First-principles data

Na2PdC2 (P-3m1), +1% biaxial strain in the (0001) plane; HSE06@PBE; calculated lowest direct bandgap: 1.700 eV [experimental value: unstrained Na2PdC2 (P-3m1): smallest direct gap = 2.09 eV (powder, diffuse reflectance)]